Na4CoO3 (Cc): theory against experiment

Volume. Calculations give 14.5 Å³/atom with r2SCAN+U, 15.02 Å³/atom with DFT-PBE, 15.1 Å³/atom with PBE+U, 14.4 Å³/atom with DFT (r2SCAN) and 14.21 Å³/atom with r2SCAN+rVV10. Measurements give 14.67 Å³/atom (diffraction).